Simulation summary

Within PET-OMat-S (machine-learned potential), Ag₃GaTe₄ (I4̄2m) (remark: without LO-TO splitting) is found to have a highest zone-center phonon frequency of 181 cm⁻¹.
In the lab, Si0.5Ge0.5 (diamond-type random alloy, Fd-3m) shows a highest zone-centre phonon of 490 cm⁻¹ (film, 300 K, Raman scattering). Within Tersoff (force field), SiGe (P6̄m2) ((101̄0) in-plane biaxial strain of +1.5%, no out-of-plane cell relaxation) (remark: without LO-TO splitting) is found to have a highest zone-center phonon frequency of 480 cm⁻¹.
Within PET-OMat-S (machine-learned potential), Ni₂CuAl (P4/mmm) (remark: without LO-TO splitting) is found to have a highest zone-center phonon frequency of 320 cm⁻¹.
Within DFT-PBEsol, TaPt₂Al₂Ge (I4/mmm) (remark: without LO-TO splitting) is found to have a highest zone-center phonon frequency of 335 cm⁻¹.
Co₃PtAl₄ (Pmmm) was studied in DFT-HSE06 (remark: without LO-TO splitting), where its highest zone-center phonon frequency equals 385 cm⁻¹.
C₃S₈ (P1̄) (at 3 gigapascals) was studied in PET-OMat-S+D3(BJ) (machine-learned potential) (remark: without LO-TO splitting), where its highest zone-center phonon frequency equals 1388 cm⁻¹.
Within MACE-MPA-0 (machine-learned potential), Au₂InSn (R3̄m) (remark: doubtful: it relaxed to a cell whose proportions differ from the given one's by over 8%; without LO-TO splitting) is found to have a highest zone-center phonon frequency of 104 cm⁻¹.
Within DFT-PBEsol, ZrTiCoSi₂ (I4̄m2) (remark: without LO-TO splitting) is found to have a highest zone-center phonon frequency of 506 cm⁻¹.
Within EAM (force field), Fe₃Co₄Pd (Pm) (remark: without LO-TO splitting) is found to have a highest zone-center phonon frequency of 324 cm⁻¹.
Measurements on unstrained CuInO2 (3-layer polytype, R-3m) find a highest zone-centre phonon of 678 cm⁻¹ (powder, Raman). Within SevenNet-l3i5+D3(BJ) (machine-learned potential), delafossite copper indium oxide (R3̄m) (under uniaxial strain of -1.5% in the [11̄00] direction) (remark: without LO-TO splitting) is found to have a highest zone-center phonon frequency of 638 cm⁻¹.
Within PET-OMat-S (machine-learned potential), Ba2Os3O8 (C2/m) (remark: without LO-TO splitting) is found to have a highest zone-center phonon frequency of 600 cm⁻¹.
Sc₂Pd₁₁AuIn₂ (I4/mmm) was studied in PET-OMat-S (machine-learned potential) (remark: without LO-TO splitting), where its highest zone-center phonon frequency equals 214 cm⁻¹.
Within PET-MAD-S 1.6 (machine-learned potential), Sr₂BaPBi (P4/mmm) (remark: without LO-TO splitting) is found to have a highest zone-center phonon frequency of 275 cm⁻¹.
MgZn₇S₄Se₄ (P3m1) was studied in PET-OMat-S (machine-learned potential) (remark: without LO-TO splitting), where its highest zone-center phonon frequency equals 349 cm⁻¹.
CsNaBi₃ (Fmmm) was studied in PET-OMAD-S (machine-learned potential) (remark: without LO-TO splitting), where its highest zone-center phonon frequency equals 135 cm⁻¹.
GeSi₅ (P3̄m1) (uniaxial [0001] strain of +2%, laterally clamped) was studied in GFN1-xTB (tight binding) (remark: without LO-TO splitting), where its highest zone-center phonon frequency equals 432 cm⁻¹.